When Ba2In6Se11 [P1] is calculated with r²SCAN+rVV10, the volume is 30.4 Å³/atom.
We ran DFT (PBE) on tetragonal AlCuI<sub>4</sub> [I-4, #82] and found that its volume is 41.2 Å³/atom.
When cubic Al<sub>3</sub>Nb [Pm-3m, #221] is calculated with DFT (r2SCAN), the volume is 15.7 Å³/atom.
We ran r²SCAN+rVV10 on RaAl2Te4 [I422] and found that its volume is 36.6 Å³/atom.
When tetragonal Tl<sub>5</sub>RhGd [P4/mmm, #123] is calculated with DFT (r2SCAN), the volume is 24.9 Å³/atom.
We ran r²SCAN+rVV10 on rhombohedral TiTe<sub>2</sub> [R-3m, #166] and found that its volume is 28.3 Å³/atom. As measured, TiTe2 (P-3m1) has a volume of 26.76 Å³/atom (diffraction).
We ran DFT (r2SCAN) on trigonal AlBe<sub>2</sub>AgO<sub>4</sub> [P-3m1, #164] and found that its volume is 8.9 Å³/atom.
We ran r²SCAN+rVV10 on RbGaGe2S6 [P1] and found that its volume is 23.9 Å³/atom.